C12H12Cu3N8 (P-1): theory against experiment

Volume
- expt.: 10.28 Å³/atom (123 K, diffraction)
- calculated, r²SCAN+rVV10: 9.67 Å³/atom